DFT results

Formula & Space group & Case & experiment & Method & Result \\
\hline
fergusonite YNbO4 & C2/c & - & volume 12.22 Å³/atom (diffraction) & r2SCAN & mean atomic volume 12 Å³/atom \\
AsHfTi & No. 62 & - & - & r2SCAN & mean atomic volume 17 Å³/atom \\
AsInTeZn & No. 160 & (112̄0) facet & - & r2SCAN+rVV10 & surface energy per unit area 0.6 J/m² \\
MgMnTe2 & I-42d & - & - & derived from the RPA on the spins' coupling (on r2SCAN+U's orbitals) & RPA energy of the ferromagnetic state relative to the most stable antiparallel order 25 meV per magnetic atom \\